DFT results

Within r2SCAN meta-GGA, monoclinic Zr2Mo2Si in C2/m, #12 is found to have a density of 7.52 g/cm³, an energy above competing phases of 146 meV/atom, a cohesive energy of 5.84 eV/atom and a states at Fermi level of 0.73 per eV per atom.
Within r2SCAN meta-GGA, MoN in Pm-3m is found to have a shear modulus of 207.1 GPa and a Young's modulus of 515 GPa. In the lab, MoN (P63mc) shows a shear modulus of 190 GPa (ultrasonic sound velocities).